Calculated properties

crystal & symmetry & expt. & functional & remark & E_form [eV atom⁻¹] \\
\hline
chalcopyrite AgAlS2 & I-42d & - & DFT-r2SCAN & - & -0.92 \\
YLuCd2P2O2 & P2/m & - & MACE-MPA-0+D3(BJ) (machine-learned potential) & - & -1.85 \\
D022 VAl3 & I4/mmm & formation enthalpy -111 kJ/mol (at 298 K, by calorimetry) & RPA@PBEsol & doubtful: it includes the strain energy of another functional's geometry & -0.30 \\
Fe2Al3Ga & C2 & - & PET-OMat-S (machine-learned potential) & - & -0.25 \\
Au2Cu3NiIn2 & Amm2 & - & r²SCAN+rVV10 & doubtful: it includes the strain energy of another functional's geometry & -0.04 \\
Ti3Ta2AlC2 & P3m1 & - & PET-OMat-S (machine-learned potential) & - & -0.53 \\
NaScTi2O6 & R3 & - & DFT-PBEsol & - & -3.10 \\
CoAu3 & Pm-3m & - & r²SCAN+rVV10 & not the ground state; doubtful: it includes the strain energy of another functional's geometry & 0.11 \\
Ga2AlN3 & C222 & - & DFT-PBEsol & - & -0.91 \\
Ti3Ni2Cu & P-3m1 & - & DFT-r2SCAN & - & -0.25 \\
Ge2SSe3 & Cm & - & rVV10 & - & -0.21 \\
Ba3MoO6 & C2/m & - & DFT (LDA) & doubtful: it includes the strain energy of another functional's geometry & -2.99 \\